[GGA-PBEsol] TiGe3 (I4/mmm, #139): volume = 16.5 Å³/atom
[GGA-PBEsol] NaAlGe (P4/nmm): density of states within about 0.2 eV of the Fermi level = 0.149 states/eV per atom, Drude plasma energy (mean over directions) = 1.895 eV, Drude plasma energy (in the basal plane) = 2.301 eV, Drude plasma energy (along c) = 0.431 eV, resistivity times mean free path, ρλ (mean over directions) = 66.23 10⁻¹⁶ Ω m², resistivity times mean free path, ρλ (in the basal plane) = 46.31 10⁻¹⁶ Ω m²
[GGA-PBEsol] gamma-CuCl: volume = 18.5 Å³/atom; vs experiment: volume = 19.90 Å³/atom (diffraction)
[GGA-PBE] ScGaN2 (R-3m, #166), +1% equibiaxial strain in (0001): energy relative to the unstrained cell = 3.123 meV/atom, mean in-plane stress, positive in tension = 4.622 GPa
[GGA-PBEsol] cubic BAs, +0.75% equibiaxial strain in (001): density = 5.194 g/cm³, mean distance to the nearest neighbour = 2.073 Å, shortest distance from B to its first shell of neighbours = 2.073 Å, longest distance from B to its first shell of neighbours = 2.073 Å, strain normal to the (001) plane = -0.387 %; vs experiment: unstrained BAs (zincblende, F-43m): density = 5.22 g/cm³ (300 K)
[LDA] cubic Li3Bi: calculated smallest direct gap = 1.361 eV
[GGA-PBEsol] L10 AuCu: volume = 14.2 Å³/atom; vs experiment: volume = 14.39 Å³/atom (diffraction)
[GGA-PBEsol] Rb2Na (P-3m1, #164): volume = 67.3 Å³/atom
[GGA-PBEsol] Ru2MoNi (P-6m2): calculated band gap = 0.00 eV
[r²SCAN] ilmenite CdSnO3 (R-3, #148): calculated band gap = 1.71 eV; vs experiment: band gap = 3.07 eV (ilmenite)
[PET-OMAD-S (machine-learned potential)] fcc Pb, pressurized to 2 GPa: longitudinal speed of sound in a polycrystal = 2.283 km/s, transverse speed of sound in a polycrystal = 0.911 km/s, elastic Debye temperature = 100.4 K; vs experiment: Pb (Fm-3m) at ambient pressure: longitudinal speed of sound = 2.2 km/s (approximate), transverse speed of sound = 0.69 km/s (298 K); Pb (fcc, Fm-3m) at ambient pressure: Debye temperature = 105 K
[GGA-PBE] D022 NbPd3 (I4/mmm, #139), applied [001]–[110] shear of +3.6%: density of states within about 0.2 eV of the Fermi level = 0.493 states/eV per atom, mean Fermi velocity = 4.415 10⁵ m/s, energy relative to the unstrained cell = 6.792 meV/atom, shear stress = 3.877 GPa
[AM05] Na2Te (Fm-3m, #225), pressurized to 2 GPa: calculated smallest direct gap = 2.383 eV
[GW (G0W0 from PBEsol)] cubic GaP, +1% equibiaxial strain in (001): calculated band gap = 1.87 eV; vs experiment: unstrained GaP (F-43m): band gap = 2.26 eV (300 K)
[r²SCAN] GaAlN2 (R3m, #160): hole mass (harmonic mean over directions) = 0.520 m_e
[GGA-PBEsol] InGaN2 (R3m, #160), +1% uniaxial deformation along [0001]: mean transverse strain = -0.236 %
[GGA-PBEsol] rutile-type IrO2, +1.6% equibiaxial strain in (001): strain normal to the (001) plane = -1.052 %
[r²SCAN] w-BN (P63mc), -1.2% biaxial strain in the (10-10) plane: volume = 5.8 Å³/atom; vs experiment: unstrained BN (F-43m): volume = 5.91 Å³/atom (diffraction)
[PET-OMAD-S (machine-learned potential)] AuAgCd2 (Fm-3m, #225): bulk modulus = 100 GPa
[GGA-PBEsol] Al2AsP (P-4m2, #115), 4/4 SL: mean lattice thermal conductivity at 300 K = 35.18 W/(m K), lattice thermal conductivity across the c axis at 300 K = 41.09 W/(m K), lattice thermal conductivity along the c axis at 300 K = 23.36 W/(m K), mean lattice thermal conductivity at 300 K with a single isotope of each element = 35.18 W/(m K)
[vdW-DF-cx] cubic SrF2 (Fm-3m), -1.5% biaxial strain in the (110) plane: mean electron mass = 0.50 m_e
[WC] NaNCO (R3m, #160), pressurized to 8 GPa: volume = 11.7 Å³/atom; vs experiment: NaNCO (R3m) at ambient pressure: volume = 13.93 Å³/atom (diffraction)
[GW (G0W0 from PBE)] anduoite (RuAs2): calculated band gap = 0.76 eV; vs experiment: optical gap = 0.8 eV (300 K, direct, approximate)
[RPBE] VTaNb2C4 (I-4m2, #119), constrained to the HfTaNb2C4 lattice: density of states within about 0.2 eV of the Fermi level = 0.481 states/eV per atom
[PET-OMAD-S (machine-learned potential)] Na4IF3 (Pm-3m, #221): elastic Debye temperature = 290.8 K
[r²SCAN] Ru2CuAl (Pmm2): density of states within about 0.2 eV of the Fermi level = 0.880 states/eV per atom, mean Fermi velocity = 2.943 10⁵ m/s, shear modulus (Hill average) = 75.38 GPa, Young's modulus (Hill average) = 203.4 GPa, Drude plasma energy (mean over directions) = 4.899 eV, resistivity times mean free path, ρλ (mean over directions) = 8.475 10⁻¹⁶ Ω m²
[PET-OMAD-S (machine-learned potential)] rutile GeO2 (P42/mnm): elastic constant C44 = 145.6 GPa, Poisson's ratio (Hill average) = 0.263, longitudinal speed of sound in a polycrystal = 8.050 km/s, transverse speed of sound in a polycrystal = 4.563 km/s, elastic Debye temperature = 715.2 K; vs experiment: C44 = 161.5 GPa (single crystal, ultrasonics), Poisson's ratio = 0.26 (tetragonal, isotropic average), longitudinal speed of sound = 8.56 km/s (rutile, 293 K, Hill average of single-crystal elastic constants, ultrasonic pulse), transverse speed of sound = 4.9 km/s (rutile, 298 K), Debye temperature = 870 K (tetragonal)
[GGA-PBE] fluorite-type CoSi2 (Fm-3m), at 8 GPa: density of states within about 0.2 eV of the Fermi level = 0.338 states/eV per atom, mean Fermi velocity = 7.470 10⁵ m/s
[PET-OMat-S (machine-learned potential)] NbTa (Pm-3m): energy of formation = 0.00 eV/atom
[GGA-PBE] LaAl2Sb2 (P-3m1, #164), constrained to the LaAl2Ge2 lattice: density of states within about 0.2 eV of the Fermi level = 0.597 states/eV per atom
[SCAN] half-Heusler ZrNiSn (F-43m, #216): calculated band gap = 0.61 eV; vs experiment: band gap = 0.66 eV (half-Heusler, single crystal, ARPES)
[vdW-DF-C09] CsCl-type MgAu: calculated band gap = 0.00 eV